Computed values

crystal	space group	case	theory	remark	total magnetic moment per atom [μB per atom]	measured
Fe₆BSi₂	P6̄2m, #189	-	HSE06 hybrid DFT	-	1.6	-
HoAu₂Si₂(100) surface	I4/mmm, #139	4.2 Å film	DFT (PBEsol)	-	0.7	-
CoNiAl₆(112̄0) surface	R3m, #160	5.5 Å film	DFT (PBEsol)	-	0.2	-
Cu₂FeSnS₄(100) surface	I4̄2m, #121	8.1 Å film	DFT (PBEsol)	not the ground state	0.5	-
Ba₂RuO₂Se₂(010) surface	C2/m, #12	10.0 Å film	r2SCAN+D3(BJ)-ATM	-	0.3	-
FeBi2F8	C2/m	-	BEEF-vdW	-	0.4	-
MnNiV₂O₇	C2, #5	-	HSE12	not the ground state	0.6	-
PuOsB₄(010) surface	Cmmm, #65	9.4 Å film	PBEsol+SOC	not the ground state	0.6	-
Fe₂PdNi₆(001) surface	C2/m, #12	7.1 Å film	DFT-LDA	-	1.1	-
Zn₃Ru₂OsF₁₈	P3, #143	-	DFT-LDA	-	0.2	-
CoPt₆Ni₅(010) surface	Cmmm, #65	11.4 Å film	r2SCAN meta-GGA	-	0.7	-
Hf₂TiCrN₄(100) surface	I4̄m2, #119	8.8 Å film	DFT (PBEsol)	-	0.3	-
FeCo₃Pt₄Ni₆	Pm, #6	-	DFT (PBEsol)	-	0.9	-
Co3PtCu8Al2	Pm	-	r2SCAN meta-GGA	-	0.4	-
VPt₃	P6₃/mmc, #194	-	TM	-	0.3	VPt3 (Pm-3m): saturation moment per atom 0.025 μB (4.2 K, high-field magnetization to 150 kOe)
Ti₃Co₈Al	Pmmm, #47	-	SOGGA	-	0.1	-
D019 Ni₃Al	-	-	mTASK	-	0.3	Ni3Al (Pm-3m): saturation moment per atom 0.0563 μB (magnetization measurement)
ZrTaCo₄	F4̄3m, #216	-	r2SCAN meta-GGA	-	0.8	-
VO₂(R)	-	-	r2SCAN-L	-	0.3	-
CoTiRhSe₄(010) surface	Cm, #8	7.0 Å film	HSE06 hybrid DFT	-	0.3	-
Fe₂Co₃Al	P2/m, #10	-	DFT (PBEsol)	-	1.6	-
Z-phase TaCrN(100) surface	P4/nmm, #129	4.5 Å film	DFT (PBEsol)	doubtful	0.4	-
FeCoPt(112̄0) surface	P6̄m2, #187	6.1 Å film	AM05	-	1.7	-
Zr₅RuCo₄(101) surface	P4/mmm, #123	9.3 Å film	HSEsol	-	0.4	-
Mn₃Cu₄Ge₂	P6̄2m, #189	-	HISS	-	1.3	-
Zr₄Fe₃RuCo₁₆	P4̄3m, #215	-	r2SCAN meta-GGA	-	1.4	-
AgTl2VCl6	-	(10-10) film, about 12 Å thick (on the ordered crystal's own axes)	HSE06 hybrid DFT	-	0.2	-
Pt₂Ni₅	I4/mmm, #139	-	DFT-LDA	-	0.5	-
Cs₄CrTe₄(110) surface	I4̄2m, #121	5.3 Å film	HSE06 hybrid DFT	-	0.2	-
IrCo₂Ni(112̄0) surface	P6̄m2, #187	6.5 Å film	HSE06 hybrid DFT	-	1.5	-
Co₂PtNi₂	-	(10-11) film, about 9 Å thick (on the ordered crystal's own axes)	PBEsol+SOC	-	1.0	-
Co₄PtNi₂	R3m, #160	-	r2SCAN meta-GGA	-	1.3	-